We ran HISS on stannite copper zinc germanium selenide (I-42m, tetragonal) (-2% (001) biaxial strain) and found that its computed E<sub>g</sub> (direct) is 1.480 eV, its total energy per atom referenced to zero strain is 5.069 meV per atom and its mean in-plane stress (negative in compression) is -1.895 GPa. As measured, unstrained Cu2ZnGeSe4 (I-4) has a band gap of 1.38 eV (powder, diffuse reflectance).
We ran TM on Mg<sub>3</sub>CdZn<sub>2</sub>Se<sub>6</sub> (P3m1, trigonal) and found that its computed E<sub>g</sub> (direct) is 1.440 eV.
We ran HISS on ordered Cd<sub>0.5</sub>Zn<sub>0.5</sub>Te (P3m1, trigonal) and found that its computed E<sub>g</sub> (direct) is 1.996 eV.
We ran GW (G0W0 from HSE06) on YCd<sub>2</sub>SbO<sub>6</sub> (R3, rhombohedral) and found that its computed E<sub>g</sub> (direct) is 4.113 eV.
When Li<sub>2</sub>HfBr<sub>6</sub> (P-31m, trigonal) is calculated with r²SCAN+D3(BJ), the computed E<sub>g</sub> (direct) is 3.694 eV.
We ran GFN1-xTB (tight binding) on SnSi<sub>5</sub>C<sub>6</sub> (P-4m2, tetragonal) and found that its computed E<sub>g</sub> (direct) is 2.011 eV.
When ordered AlP<sub>0.25</sub>As<sub>0.5</sub>Sb<sub>0.25</sub> (I-42m, tetragonal) (+3% uniaxial deformation along [100]) is calculated with rMGGAC, the computed E<sub>g</sub> (direct) is 1.847 eV.
When CaAgSeCl (R-3m, rhombohedral) (+3% biaxial (0001) strain at constant perpendicular cell length) is calculated with HSE06+D3, the computed E<sub>g</sub> (direct) is 2.584 eV, the total energy per atom referenced to zero strain is 12.61 meV per atom and the mean in-plane stress (negative in compression) is 2.655 GPa.
We ran DFT-HSE06 on Fr<sub>2</sub>KTl<sub>3</sub>Cl<sub>6</sub> (Amm2, orthorhombic) and found that its computed E<sub>g</sub> (direct) is 4.047 eV.
We ran DFT-HSE06 on LiLuC<sub>2</sub>O<sub>6</sub> (R-3, rhombohedral) (+2.4% uniaxial deformation along [0001]) and found that its computed E<sub>g</sub> (direct) is 7.087 eV.
When Al3NPAs (P3m1) is calculated with HSE12, the computed E<sub>g</sub> (direct) is 0.473 eV and the hole conductivity effective mass (directional harmonic mean) is 0.297 m0.
When LN-type zinc metastannate (+3% uniaxial deformation along [1-100]) is calculated with DFT-HSE06, the computed E<sub>g</sub> (direct) is 2.993 eV. Experimentally, unstrained ZnSnO3 (R3c) has a band gap of 3.4 eV.
We ran DFT-PBEsol on alpha-beryllium oxide ([1-100]–[11-20] shear strain: +4.5%) and found that its computed E<sub>g</sub> (direct) is 7.346 eV. When unstrained BeO (P63mc) is measured, the band gap is 10.6 eV.
We ran DFT-HSE06 on MgZn<sub>2</sub>S<sub>3</sub> (Cmc2<sub>1</sub>, orthorhombic) and found that its computed E<sub>g</sub> (direct) is 3.831 eV.
We ran DFT-PBEsol on Ba<sub>4</sub>SbBiO (I4mm, tetragonal) and found that its computed E<sub>g</sub> (direct) is 0.515 eV.
When wurtzite CdTe (P63mc) (+3% biaxial strain in the (11-20) plane, other dimensions held) is calculated with r²SCANh+SOC, the computed E<sub>g</sub> (direct) is 1.198 eV, the total energy per atom referenced to zero strain is 17.23 meV per atom and the mean in-plane stress (negative in compression) is 2.463 GPa. Experiment gives CdTe (P63mc) a band gap of 1.47 eV (film, UV-Vis absorption).
We ran QSGW on Cs2Li4PSb (Pmm2) and found that its computed E<sub>g</sub> (direct) is 1.984 eV.
When PbBrI (R-3m) (at 3 GPa) is calculated with HISS, the computed E<sub>g</sub> (direct) is 2.765 eV.
When ZnPbF<sub>6</sub> (R-3, rhombohedral) is calculated with HSE12s, the computed E<sub>g</sub> (direct) is 4.561 eV.
When 1T-hafnium diselenide (P-3m1, trigonal) (-3.6% (0001) biaxial strain) is calculated with r²SCAN+D3(BJ), the computed E<sub>g</sub> (direct) is 1.436 eV. Experimentally, unstrained HfSe2 (1T, P-3m1) has a smallest direct gap of 2.02 eV (reflectivity).
We ran DFT-HSE06 on Sr<sub>3</sub>Ca<sub>3</sub>SnS<sub>8</sub> (R-3m, rhombohedral) (uniaxially strained by +3% along [11-20], zero transverse strain) and found that its computed E<sub>g</sub> (direct) is 2.067 eV.
When MgSc<sub>2</sub>Se<sub>2</sub>Te<sub>2</sub> (P1, triclinic) is calculated with DFT-PBEsol, the computed E<sub>g</sub> (direct) is 1.901 eV.
When Hf2PtSe3STe2 (Cm) is calculated with HSE06+D3(BJ), the computed E<sub>g</sub> (direct) is 0.940 eV.
When Al<sub>6</sub>Si<sub>5</sub> (R-3c, rhombohedral) is calculated with revPBE0, the computed E<sub>g</sub> (direct) is 2.037 eV.
When InGa2BP4 (Pm) is calculated with HISS, the computed E<sub>g</sub> (direct) is 1.578 eV.
We ran HISS+SOC on NaHClBr (Cm, monoclinic) (-0.75% (100) biaxial strain) and found that its computed E<sub>g</sub> (direct) is 6.266 eV.
When KNaTeBr<sub>6</sub> (P312, trigonal) (-0.5% uniaxial deformation along [11-20]) is calculated with B3PW91, the computed E<sub>g</sub> (direct) is 3.727 eV.
When GeSi7 (I-42m) (+3% biaxial strain in the (001) plane) is calculated with HSE03, the computed E<sub>g</sub> (direct) is 0.669 eV.
When CaYLiS3 (C2/m) is calculated with DFT-PBEsol, the computed E<sub>g</sub> (direct) is 1.608 eV.
We ran r²SCAN50 on ZrSn<sub>2</sub>S<sub>4</sub>Se<sub>2</sub> (Cm, monoclinic) (+1.5% (010) biaxial strain) and found that its computed E<sub>g</sub> (direct) is 4.093 eV.
When AlPS4 (I-4) is calculated with HSE06+D3(BJ), the computed E<sub>g</sub> (direct) is 3.816 eV.
We ran WC on MgGeN<sub>2</sub>O<sub>8</sub> (C2/m, monoclinic) and found that its computed E<sub>g</sub> (direct) is 1.987 eV.